First-principles data

## Cs2Bi2PaS6 in C2/m
r²SCAN+rVV10 results
formation energy from the elements: -1.22 eV/atom

## BaNiZnGa2 in P4/mmm
r2SCAN results
first-neighbor distance r(Ni–Ga): 2.33 angstrom
first-neighbor distance r(Ni–Zn): 2.40 angstrom
first-neighbor distance r(Ba–Zn): 3.30 angstrom

## K3Sr2NpO6 in C2/m, No. 12
r²SCAN+U results
net magnetization: 0.17 μB/atom

## (C4H6O2N2)(C4H4O4) in P-1, No. 2
r²SCAN+rVV10 results
valence-band separation E_v1 − E_v2: 0.01 eV

## NiO2F in P-1
r²SCAN+U+rVV10 results
stiffness coefficient c24: -0.1 GPa
stiffness coefficient c25: 1.1 GPa
stiffness coefficient c26: 0.0 GPa
stiffness coefficient c34: 0.0 GPa
stiffness coefficient c35: 2.8 GPa
stiffness coefficient c36: 0.0 GPa

## Sr3Ag3Sn in C2/m, No. 12
r2SCAN results
Drude plasma frequency: 2.57 eV
√⟨v_F²⟩: 4.28 ×10⁵ m/s
product of electrical resistivity ρ and carrier mean free path λ: 34.3 ×10⁻¹⁶ Ω m²
minimum plasma energy ħω_p: 1.36 eV
maximum plasma frequency: 3.20 eV
product of resistivity and electron mean free path along the most favourable axis: 22.5 ×10⁻¹⁶ Ω m²

## Sr2InGa7 in P-4m2
r2SCAN results
In quadrupolar coupling magnitude: 183 MHz
highest In NQR frequency: 30.5 MHz

## Sr2PtAg in P21/m, No. 11
r2SCAN results
mean atoms-in-molecules (AIM) basin volume for Sr: 21.1 Å^3
mean atoms-in-molecules (AIM) basin volume for Pt: 38.2 Å^3
mean atoms-in-molecules (AIM) basin volume for Ag: 33.8 Å^3

## Rb2MnH5 in P4/mmm, No. 123
r2SCAN results
effective mass of holes in the a–b plane: 9.4 m_e
c-axis hole effective mass: 0.36 m_e

## LaPtZn2Ga in Imm2, No. 44
r2SCAN results
Ga quadrupolar coupling magnitude: 16.9 MHz
highest Ga NQR frequency: 9.19 MHz

## Cr3Fe2Si2 in R3m, No. 160
r2SCAN results
average interband ε₂ between 800 and 2500 nm: 24

## Na2SnBr5 in Cmcm, No. 63
r²SCAN+rVV10 results
D(E_F): 0.23 per eV per atom

## CaVO3 in C2/c
HSE06 results
max abs(m) in V atomic spheres: 0.76 μB

## Yb4Rh7Sb6 in Im-3m, No. 229
r2SCAN results
partial DOS of Yb 5d states at E_F per eV and Yb atom: 0.31
partial DOS of Yb 4f states at E_F per eV and Yb atom: 4.26
partial DOS of Rh 4d states at E_F per eV and Rh atom: 0.56
partial DOS of Sb 5s states at E_F per eV and Sb atom: 0.048
partial DOS of Sb 5p states at E_F per eV and Sb atom: 0.26

## Hf6PdGa2 in P-62m, No. 189
r2SCAN results
Ga 4p electron count per atom (filled states): 2.5
band center ε_4p − E_F of occupied Ga states: -2.40 eV

## NaPO3 in P-1
HSE06 results
calculated direct band gap: 7.33 eV
calculated band-gap energy (incl. SOC): 7.20 eV

## SrAlH5 in Pbcm, No. 57
r²SCAN shifted to the HSE06 gap results
optical absorption edge at 1 μm⁻¹ (direct transitions only): 4.63 eV
calculated absorption onset relative to the band gap: 0.78 eV
optical absorption edge at 10 μm⁻¹ (direct transitions only): 5.04 eV
α at 589 nm (direct transitions only): 0.00 per μm
ideal solar conversion efficiency of a 0.5 micron thick PV cell without phonon-assisted absorption: 0.0 %

## Li2UNpN4 in I-4m2, No. 119
r2SCAN results
average Bader charge of Li: 0.88 e
average Bader charge of U: 2.48 e
average Bader charge of Np: 2.19 e
average Bader charge of N: -1.61 e

## X1-lutetium orthosilicate
r2SCAN results
bulk modulus B_0: 124 GPa
observed: Lu2SiO5 (C2/c): bulk modulus 113 GPa (polycrystal, 295 K, impulse excitation)

## caesium tetrafluorobromate in Immm, No. 71
r2SCAN results
volume: 19.7 Å³/atom

## Y8RhGa2 in C2/m, No. 12
r2SCAN results
volume: 26.9 Å³/atom

## Ba2PtZn in R3m, No. 160
r²SCAN+rVV10 results
stiffness coefficient c11: 49.7 GPa
stiffness coefficient c12: 24.5 GPa
stiffness coefficient c13: 8.3 GPa
stiffness coefficient c33: 24.9 GPa
stiffness coefficient c44: 3.1 GPa
stiffness coefficient c14: 1.4 GPa

## ScCuSi in P21/m, No. 11
r2SCAN results
ε″ (interband, 0.5 eV): 36
ε″ (interband, 0.75 eV): 26
ε″ (interband, 1 eV): 23
ε″ (interband, 1.25 eV): 23
ε″ (interband, 1.5 eV): 25
ε″ (interband, 2 eV): 22

## Sr9Bi3N2 in P-3m1
r²SCAN+rVV10 results
bulk modulus B_0: 36 GPa